Task: estimate the B1WC result for monoclinic lead tin telluride PbSnTe$_2$ (space group P2/m, monoclinic).
Answer: computed band gap 0.54 eV

Task: estimate the r2SCAN result for orthorhombic Al$_3$Ga$_4$N$_4$P$_3$ (space group Imm2, orthorhombic).
Answer: computed band gap 0.29 eV

Task: estimate the HSE06 result for wurtzite InN (space group P63mc) (+3% shear strain between [11-20] and [1-100]).
Answer: computed band gap 0.67 eV
As measured, unstrained InN (P63mc) has a band gap of 0.71 eV (10 K).

Task: estimate the SOGGA11 result for Sc4NiIn3 (space group P4/mmm) (spins alternating (110) planes).
Answer: computed band gap 0.00 eV